Within r2SCAN + SOC, mobile electrons in Ag4SiO4 (space group P42/n, No. 86) (remark: The undoped crystal's own electrons and holes change the coefficient by 10 μV/K or more up to 10¹⁸ per cm³ at 900 K, and the second set's often at heavier doping and lower temperature too. Those values hang on the gap, and on giving electrons and holes the same relaxation time. r2SCAN usually makes a gap too narrow. HSE06 gives these bands a gap of 1.84 eV) is found to have a maximum PF/τ at 300 K of 3.9 ×10¹⁰ W/(m K² s), a maximum PF/τ at 600 K of 11 ×10¹⁰ W/(m K² s) and a maximum PF/τ at 900 K of 19 ×10¹⁰ W/(m K² s). P-type carriers in Ca3SiO (space group Pnma, No. 62) was studied in HSE06 + SOC, where its thermopower at 600 K for a doping level of 1e+18 cm⁻³ equals 511 μV K⁻¹, its thermopower at 600 K for a doping level of 1e+19 cm⁻³ equals 319 μV K⁻¹, its thermopower at 600 K for a doping level of 1e+20 cm⁻³ equals 145 μV K⁻¹ and its thermopower at 600 K for a doping level of 1e+21 cm⁻³ equals 44 μV K⁻¹. BiCu2O2(AsO4) (space group Pnma, No. 62) (at 600 K) was studied in r2SCAN meta-GGA, where its upper cut-off frequency enclosing 50% of the integrated spectral thermal conductivity κ(ω) for 100 nm grains equals 68 cm⁻¹ and its upper cut-off frequency enclosing 90% of the integrated spectral thermal conductivity κ(ω) for 100 nm grains equals 416 cm⁻¹. Experimentally, KGaP4O12 (C2/m) has a volume of 14.46 Å³/atom (diffraction). KGaP4O12 (space group C2/m, No. 12) was studied in r2SCAN meta-GGA, where its mean atomic volume equals 14 Å3/atom. Within r2SCAN meta-GGA, NiB (space group Cmcm, No. 63) (at 300 K) is found to have a third-order force as a percentage of the second-order force for classical thermal displacements of 16, a percentage of the inverse lifetime of heat-carrying phonons due to four-phonon collisions of 9 and an off-diagonal contribution to lattice thermal conductivity in percent of 0.00. When Na6(SO4)2ClF (Fm-3m) is measured, the volume is 14.19 Å³/atom (diffraction). Within r2SCAN meta-GGA, sulfohalite (Na6(SO4)2ClF) is found to have a mean atomic volume of 14 Å3/atom. Within r2SCAN + SOC, p-type carriers in LiSrSbS3 (space group P21/c, No. 14) is found to have a thermopower at 900 K for a doping level of 1e+18 cm⁻³ of 716 μV K⁻¹, a thermopower at 900 K for a doping level of 1e+19 cm⁻³ of 518 μV K⁻¹, a thermopower at 900 K for a doping level of 1e+20 cm⁻³ of 321 μV K⁻¹ and a thermopower at 900 K for a doping level of 1e+21 cm⁻³ of 135 μV K⁻¹. Within r2SCAN meta-GGA, Ba3BiO (space group Pm-3m, No. 221) is found to have a Δ_SC of 0.029 meV, a London penetration length of 69 nm, a SC coherence length (ξ) of 2600 nm, an electronic heat capacity coefficient renormalised by electron-phonon coupling of 9.4 mJ/(K² mol of formula units), an electronic density of states N(E_F) for both spin directions of 0.57 per eV per atom and a plasma frequency of 3.4 eV.